Computed values

* FeTe in I4/m: r2SCAN volume 22.4 Å³/atom; vs experiment: FeTe (P63/mmc): volume 17.67 Å³/atom (diffraction)
* Cd4KRbCs2P4 in C2/m, +1% (010) biaxial strain: r2SCAN volume 31.4 Å³/atom
* MnPd in P4/mmm: HSE06 (remark: doubtful: it relaxed to a cell whose proportions differ from the given one's by over 8%) volume 15.5 Å³/atom; vs experiment: volume 14.84 Å³/atom (diffraction)
* ScIn3S6 in R32, R32 order with 38% unlike pairs: r2SCAN volume 22.1 Å³/atom